{"compound": "(10-10) trigonal Mg2 S3 Sn1 surface", "space_group": "P-3m1, #164", "system": "thickness t = 16.4 Å", "method": "WC", "ionization potential (IP) [eV]": 3.95}
{"compound": "(100) tetragonal Al4 Cu1 Rh1 surface", "space_group": "I422, #97", "system": "thickness t = 12.0 Å", "method": "DFT-LDA", "computed electronic band gap [eV]": 0.00}
{"compound": "orthorhombic B4 Nb1 Sc1", "space_group": "Pmmm, #47", "system": "sulfur substitutional on boron (S_B) (site 2 of 2), sublattice concentration 1/16", "method": "GGA-PBEsol", "remark": "doubtful: it includes the strain energy of another functional's geometry", "energy of substitution [eV]": 3.41}
{"compound": "Pb1 S2 Se2 Sn3", "system": "two-dimensional (2D) nanosheet", "method": "rSCAN", "remark": "doubtful: it includes the strain energy of another functional's geometry", "mixing energy relative to isostructural Sn2SSe and Pb2SSe sheets [meV per atom]": 2.472}
{"compound": "ScGaAl2O6", "space_group": "R3", "system": "neutral Ga vacancy, 40-atom cell, from the pure elements", "method": "PET-OMat-S (machine-learned potential)", "defect formation enthalpy ΔHf [eV]": 7.89}
{"compound": "(111) cubic Co3 Mn1 surface", "space_group": "Pm-3m, #221", "system": "thickness t = 7.9 Å", "method": "GGA-PBEsol", "remark": "doubtful", "average nearest-neighbor distance [Å]": 2.338, "film thickness measured between the outermost atomic centers [Å]": 5.854, "min. internuclear distance [Å]": 2.292}
{"compound": "(001) fcc Al surface", "system": "thickness t = 4.0 Å", "method": "SCAN", "surface energy σ [J/m²]": 1.11, "lab value": "Al (Fm-3m): mean surface energy 1.08 J/m² (at the melting point)"}
{"compound": "orthorhombic Al1 Ga2 In2 P5", "space_group": "Imm2, #44", "method": "HSE06 hybrid DFT", "computed minimum direct band gap [eV]": 2.171}
{"compound": "triclinic Mg1 O4 Sn3", "space_group": "P-1, #2", "method": "MACE-MPA-0 (machine-learned potential)", "V/N [A^3/atom]": 18.8}
{"compound": "InGaAs2", "space_group": "P3m1", "system": "(11-20) surface, 10.4 Å film", "method": "GGA-PBEsol", "ionization potential (IP) [eV]": 5.04}
{"compound": "rhombohedral Co1 O2 Pt1", "space_group": "R-3m, #166", "method": "SevenNet-0 (machine-learned potential)", "V/N [A^3/atom]": 10.6}
{"compound": "monoclinic AlNbO4", "method": "HSE06@PBE", "computed electronic band gap [eV]": 5.56}
{"compound": "white tin (Sn)", "system": "(110) slab, thickness t = 6.3 Å", "method": "GGA-PBE", "average nearest-neighbor distance [Å]": 3.014, "film thickness measured between the outermost atomic centers [Å]": 4.033, "min. internuclear distance [Å]": 3.014}
{"compound": "trigonal Be1 Cl2", "space_group": "P-3m1, #164", "system": "two-dimensional (2D) nanosheet, number of layers: 2", "method": "PBE+D3(BJ)", "E_vac − E_CBM [eV]": 1.70}
{"compound": "sphalerite-type CdSe", "method": "Stillinger-Weber (force field)", "V/N [A^3/atom]": 27.7, "lab value": "CdSe (P63mc): volume 28.05 Å³/atom (diffraction)"}
{"compound": "Al2CS", "space_group": "R3m", "method": "GGA-PBEsol", "remark": "doubtful: it includes the strain energy of another functional's geometry", "ΔEf [eV per atom]": -0.45}
{"compound": "orthorhombic Ge1 Ir1 Pt1 Si1", "space_group": "Pmc21, #26", "system": "neutral platinum vacancy (V_Pt), relative to the pure elements, supercell of 32 atoms", "method": "PET-MAD-S 1.6 (machine-learned potential)", "defect formation enthalpy ΔHf [eV]": 2.00}
{"compound": "GeSi2N4", "space_group": "P21/m", "method": "GGA-PBE", "avg. distance from Ge to its 4 NNs [Å]": 1.844}
{"compound": "rhombohedral Cd6 Hg2 S1 Se1 Te6", "space_group": "R3m, #160", "method": "Stillinger-Weber (force field)", "V/N [A^3/atom]": 31.9}
{"compound": "rhombohedral Ca1 I1 P1 Zn1", "space_group": "R3m, #160", "system": "neutral phosphorus vacancy (V_P), relative to the pure elements, supercell of 28 atoms", "method": "DFT-LDA", "remark": "doubtful: it includes the strain energy of another functional's geometry", "defect formation enthalpy ΔHf [eV]": 3.77}
{"compound": "(010) orthorhombic Sn2 V1 surface", "space_group": "Fddd, #70", "system": "thickness t = 4.7 Å", "method": "PET-OMat-S (machine-learned potential)", "surface energy σ [J/m²]": 0.87}
{"compound": "monoclinic Al1 In3 N4", "space_group": "Pm, #6", "method": "GGA-PBE", "V/N [A^3/atom]": 14.6}
{"compound": "cubic Al1 Cl6 Cs2 Na1", "space_group": "Fm-3m, #225", "system": "silver substitutional on sodium (Ag_Na), sublattice concentration 1/4", "method": "HSE06 hybrid DFT", "computed widest band gap in the vicinity of the Fermi level [eV]": 4.883, "computed HOMO-LUMO gap [eV]": 4.883}
{"compound": "(10-10) hexagonal B1 C1 Fe1 surface", "space_group": "P63mc, #186", "system": "thickness t = 9.4 Å", "method": "GGA-PBE", "net spin moment [μ_B/atom]": 0.87}
{"compound": "orthorhombic Hf1 N1 Zr1", "space_group": "Pmn21, #31", "method": "PET-OMAD-S (machine-learned potential)", "remark": "without LO-TO splitting", "highest phonon wavenumber at q = 0 (without LO–TO splitting) [1/cm]": 534}
{"compound": "rhombohedral Al1 Ga1 O6 Y2", "space_group": "R-3, #148", "method": "GGA-PBE", "ΔEf [eV per atom]": -2.95}
{"compound": "rhombohedral Co1 Ni1 Si3 V1", "space_group": "R3m, #160", "system": "neutral vanadium vacancy (Vac_V), relative to the pure elements, supercell of 24 atoms", "method": "LAK", "remark": "doubtful: it includes the strain energy of another functional's geometry", "defect formation enthalpy ΔHf [eV]": 2.51}
{"compound": "(110) zircon-type BNbO4 surface", "system": "thickness t = 6.7 Å", "method": "HSE06@PBE", "computed minimum direct band gap [eV]": 4.812}
{"compound": "BiSb3SeTe5", "space_group": "Cm", "system": "S substituting for Se, 1 in 4", "method": "revPBE+D3(BJ)", "energy of substitution [eV]": -0.18}
{"compound": "(010) monoclinic ZrO2 surface", "system": "thickness t = 5.2 Å", "method": "GGA-PBE", "E_vac − E_CBM [eV]": 1.02, "lab value": "ZrO2 (phase not stated): electron affinity 2.4 eV"}
{"compound": "(11-20) trigonal Mg2 O3 Zn1 surface", "space_group": "P-3m1, #164", "system": "thickness t = 4.5 Å", "method": "HSE06 hybrid DFT", "E_vac − E_CBM [eV]": 3.16}
{"compound": "(11-20) CuPt-type Ga2AsSb surface", "system": "thickness t = 4.2 Å", "method": "revPBE", "remark": "doubtful: it includes the strain energy of another functional's geometry", "surface energy σ [J/m²]": 0.29}